{"compound": "Ca3Fe2Mo2O12", "space_group": "#1", "method": "r2SCAN+U", "atomic volume [Å^3/atom]": 12}
{"compound": "K2CeUN4", "space_group": "#10", "method": "DFT-r2SCAN", "atomic volume [Å^3/atom]": 17}
{"compound": "CaMgAg", "space_group": "#63", "method": "DFT-r2SCAN", "atomic volume [Å^3/atom]": 25}
{"compound": "KAcCuO3", "space_group": "#12", "method": "r2SCAN+U", "atomic volume [Å^3/atom]": 16}
{"compound": "Na3BaCa2BiSb2", "space_group": "Amm2", "method": "r2SCAN+rVV10", "atomic volume [Å^3/atom]": 31}
{"compound": "Rb4CuZn3F12", "space_group": "#139", "method": "r2SCAN+U", "atomic volume [Å^3/atom]": 14}
{"compound": "C12H10N4O6", "space_group": "C2/c", "method": "r2SCAN+rVV10", "atomic volume [Å^3/atom]": 10}
{"compound": "Ba6Pd2Ag", "space_group": "#162", "method": "DFT-r2SCAN", "atomic volume [Å^3/atom]": 47}
{"compound": "MgZrNi2Bi2", "space_group": "I-42d", "method": "DFT-r2SCAN", "atomic volume [Å^3/atom]": 20}
{"compound": "D03 Ni3Sb", "method": "DFT-r2SCAN", "atomic volume [Å^3/atom]": 13, "measured": "Ni3Sb (Pmmn): volume = 13.02 Å³/atom (diffraction)"}
{"compound": "Fr2Se2", "space_group": "Immm", "method": "r2SCAN+rVV10", "atomic volume [Å^3/atom]": 49}
{"compound": "La4CuIn3", "space_group": "#123", "method": "DFT-r2SCAN", "atomic volume [Å^3/atom]": 29}